Calculated properties

* Au5Sn (R32), under 5 GPa: rev-vdW-DF2 atomic volume 17.8 Å3/atom [observed: Au5Sn (R32) at ambient pressure: volume 17.88 Å³/atom (diffraction)]
* GaAl3N2As2 (Cmm2): SCAN+rVV10 atomic volume 15.7 Å3/atom